First-principles data

When FrAm(PO$_4$)$_2$ (C2/m) is calculated with r2SCAN, the V/N is 18.1 A^3/atom.

We ran r2SCAN on Ba$_3$PbO$_4$ (C2/m) and found that its V/N is 20.8 A^3/atom.

When NpNi (Fd-3m) is calculated with r2SCAN, the V/N is 15.0 A^3/atom.

We ran r2SCAN on La$_3$Ag$_2$Ga$_9$ (Immm) and found that its V/N is 20.6 A^3/atom.

When YbU$_4$N$_5$ (R$\bar{3}$m) is calculated with r2SCAN, the V/N is 14.7 A^3/atom.

We ran r2SCAN on Ce2RhIr (P21/m) and found that its V/N is 21.7 A^3/atom.

When C$_{14}$H$_{12}$O$_3$ (P$\bar{1}$) is calculated with r²SCAN+rVV10, the V/N is 9.2 A^3/atom.

When Cs$_2$GaNpBr$_6$ (C2/m) is calculated with r²SCAN+rVV10, the V/N is 38.5 A^3/atom.

When V$_3$CrPt$_{12}$ (P4/mmm) is calculated with r2SCAN, the V/N is 14.8 A^3/atom.

When C9H9N3O6 (P-1) is calculated with r²SCAN+rVV10, the V/N is 9.3 A^3/atom.

We ran r2SCAN on ThCr2Si2-type SrCo$_2$P$_2$ (I4/mmm) and found that its V/N is 16.5 A^3/atom. In experiments on SrCo2P2 (I4/mmm), the volume is 16.71 Å³/atom (diffraction).

When La3GaSi (P21/m) is calculated with r2SCAN, the V/N is 28.1 A^3/atom.

We ran r2SCAN on U2PtCu3Si4 (P-4m2) and found that its V/N is 16.2 A^3/atom.

When InIr$_2$Te$_3$ (P$\bar{3}$m1) is calculated with r²SCAN+rVV10, the V/N is 23.8 A^3/atom.

When KNa4BiO5 (C2/m) is calculated with r2SCAN, the V/N is 15.5 A^3/atom.

When BaIrAsF (P4/nmm) is calculated with r2SCAN, the V/N is 20.3 A^3/atom.

We ran r2SCAN on BaIr$_2$P$_2$ (C2/c) and found that its V/N is 20.0 A^3/atom. Experiment gives BaIr2P2 (I4/mmm) a volume of 19.58 Å³/atom (diffraction).

We ran r2SCAN on Sr$_2$CaAu$_4$Zn$_3$ (P$\bar{4}$m2) and found that its V/N is 23.1 A^3/atom.

When ScZrTi$_2$As$_2$ (I4mm) is calculated with r2SCAN, the V/N is 17.8 A^3/atom.

We ran r2SCAN on Rh$_5$SnAs (P4/mmm) and found that its V/N is 15.3 A^3/atom.

When La$_2$Co$_3$IrAs$_4$ (P$\bar{4}$m2) is calculated with r2SCAN, the V/N is 17.1 A^3/atom.

When C$_{14}$H$_{14}$O$_2$Se (P$\bar{1}$) is calculated with r²SCAN+rVV10, the V/N is 9.9 A^3/atom.

We ran r2SCAN on Rh$_3$Pt$_{12}$Zn (P4/mmm) and found that its V/N is 14.9 A^3/atom.

We ran r2SCAN on Mg$_8$In$_3$Ga$_2$ (Cmmm) and found that its V/N is 23.3 A^3/atom.

We ran r2SCAN on Ba2Sr2Au3 (I213) and found that its V/N is 34.2 A^3/atom.

When Sr$_4$Pd$_4$Sn$_3$ (C2/c) is calculated with r2SCAN, the V/N is 25.8 A^3/atom.

When In2Sn3F8 (C2/c) is calculated with r²SCAN+rVV10, the V/N is 21.9 A^3/atom.

When KNa3In9 (Cmce) is calculated with r2SCAN, the V/N is 28.0 A^3/atom.

We ran r²SCAN+U on Be$_3$Mn$_4$Si$_3$O$_{12}$Te (P$\bar{4}$3n) and found that its V/N is 13.0 A^3/atom.

When Dy (R$\bar{3}$m) is calculated with r2SCAN, the V/N is 31.9 A^3/atom. When Dy (P63/mmc) is measured, the volume is 31.53 Å³/atom (49 K, diffraction).

We ran r2SCAN on MgRu$_3$Si$_2$ (P4/mmm) and found that its V/N is 13.2 A^3/atom.

We ran r2SCAN on SrCuAsF (P4/nmm) and found that its V/N is 18.1 A^3/atom.